Calculated properties

Crystal  Space group  Theory  Calculated band gap [eV]  observed
Co$_4$InS$_8$ (cobalt indium sulfide)  F-43m  r2SCAN meta-GGA  0.00  -
Cs$_2$Te$_2$ (cesium telluride)  Pbam  HSE06 hybrid DFT  1.83  -
CaYAgTe$_2$Se  Cmcm  HSE06 hybrid DFT  1.49  -
Y$_2$Ti$_2$O$_7$ (yttrium titanium oxide)  P2$_1$  HSE06 hybrid DFT  4.74  -
Y-Ni-Cu-Sn compound YNiCuSn  F-43m  HSE06 hybrid DFT  0.00  -
VMo$_2$Te$_6$ (vanadium molybdenum telluride)  C2/m  HSE06 hybrid DFT  0.00  -
RbCuCl$_2$ (rubidium copper chloride)  R-3m  r2SCAN+rVV10  3.35  -
antiperovskite K$_3$OI  -  HSE06 hybrid DFT  2.37  -
Na4In3NpS8  R-3m  HSE06 hybrid DFT  1.09  -
Rb2ScSe3  Cmcm  HSE06 hybrid DFT  0.00  -
Rb3Bi2PaO9  P-3m1  HSE06 hybrid DFT  0.93  -
Ru-Rh-In compound RuRh$_2$In$_4$  I4/mmm  HSE06 hybrid DFT  0.00  -
brannerite-type MgV$_2$O$_6$  C2/m  HSE06 hybrid DFT  4.16  -
Na$_2$Ca$_3$NpO$_6$ (sodium calcium neptunium oxide)  C2/m  HSE06 hybrid DFT  3.73  -
AgNi$_4$S$_8$ (silver nickel sulfide)  F-43m  HSE06 hybrid DFT  0.00  -
Y-Ni-In compound Y$_2$NiIn$_3$  Pmm2  r2SCAN meta-GGA  0.00  -
Cs$_2$AuHI$_6$  I4/mmm  r2SCAN+rVV10  0.98  -
Pd-Sn-Bi compound Pd$_{15}$Sn$_4$Bi  P4/mmm  r2SCAN meta-GGA  0.00  -
FeZrGe₂  Pbam, No. 55  r2SCAN meta-GGA  0.00  -
NbHBr$_6$  P-1  HSE06 hybrid DFT  2.19  -
CaAu$_2$GeSe$_4$  I222  HSE06 hybrid DFT  1.58  -
Rb$_2$HfTeO$_6$  Fm-3m  HSE06 hybrid DFT  3.98  -
Y$_2$MnFeCl$_2$ (yttrium manganese iron chloride)  P3m1  HSE06 hybrid DFT  0.00  -
Gd$_2$W$_2$O$_7$ (gadolinium tungsten oxide)  I4$_1$/a  HSE06 hybrid DFT  0.68  -
Ba3CuU2S9  Cm  HSE06 hybrid DFT  1.19  -
Ac3Pa2N5S2  I4/mmm  HSE06 hybrid DFT  1.94  -
La$_5$InS$_8$ (lanthanum indium sulfide)  I-4  HSE06 hybrid DFT  1.44  -
CsCuHfS$_3$ (cesium copper hafnium sulfide)  Cmcm  HSE06 hybrid DFT  1.67  band gap 1.7 eV (powder, diffuse reflectance)
Rb6Hg3F14  P3  r2SCAN meta-GGA  0.68  -
Cu$_2$Br$_3$ (copper bromide)  Imm2  HSE06 hybrid DFT  0.00  -
K$_3$CdZn$_2$F$_9$ (potassium cadmium zinc fluoride)  P-3m1  HSE06 hybrid DFT  5.81  -
Mg-In-Sn compound Mg$_3$In$_2$Sn$_6$  P-1  HSE06 hybrid DFT  0.00  -